| Compound | Space group | Case | Functional | Remark | Volume [Å3/atom] | lab value |
|---|---|---|---|---|---|---|
| NbAuLi | Cmme | - | r2SCAN | - | 16.9 | - |
| GaAl2BAs4 | Pm | - | PET-OMAD-S (machine-learned potential) | - | 20.3 | - |
| Cs3BO3 | P63/m | - | r2SCAN | - | 29.7 | - |
| GaAl6P3As4 | C2/m | - | HSE06 | - | 17.3 | - |
| PS | C2/c | at 4 GPa | PET-MAD-S 1.6+D3(BJ) (machine-learned potential) | - | 19.4 | PS (C2/c) at ambient pressure: volume 23.57 Å³/atom (diffraction) |
| CaAuAs | P63mc | - | BEEF-vdW | - | 23.6 | - |
| V4CuGa | Cmmm | - | PBEsol | - | 13.1 | - |
| BaCaBeSb2 | Cmc21 | biaxial ε∥ = -1.6%, (100) plane | PBEsol | - | 28.3 | - |
| TaW | Pmm2 | - | PBEsol | - | 16.9 | - |
| CuSi2 | Fm-3m | - | AM05 | - | 14.5 | - |
| AgH3N3C3O3Cl | R3m | - | r2SCAN | - | 13.4 | - |
| YZnSn2 | P4/nmm | - | MACE-MPA-0 (machine-learned potential) | - | 23.5 | - |
| Ni4BC | P4/mmm | - | PBEsol | - | 9.0 | - |
| Ba2TiMnO6 | Fm-3m | - | r2SCAN | not the ground state | 12.3 | - |
| ZnSnP2 | P-4m2 | -0.8% biaxial strain in the (001) plane | r2SCAN | - | 22.4 | - |
| Mg2ZnO3 | P-6m2 | +2% biaxial strain in the (0001) plane | rigid-ion Morse (force field) | - | 11.4 | - |
| RbKSrCaSb2 | Pmm2 | - | PBEsol | - | 41.1 | - |
| potassium metaborate (KBO2) | I-42d | - | MACE-MPA-0 (machine-learned potential) | - | 10.3 | KBO2 (R-3c): volume 14.37 Å³/atom (diffraction) |
| HfZr3Hg2 | P4mm | - | r2SCAN | - | 22.2 | - |
| GeSi3C3Sn | Pm | - | PET-OMAD-S (machine-learned potential) | - | 13.8 | - |
| Cs2KMoBr3F3 | Fmm2 | - | BEEF-vdW | - | 30.6 | - |
| Mg2SSe | P-4m2 | - | LDA | - | 23.5 | - |
| BeCuAgGeS4 | I-4 | - | PET-MAD-S 1.6 (machine-learned potential) | - | 18.5 | - |
| Zn3SnSeTe3 | P4/mmm | - | HSE06 | - | 24.9 | - |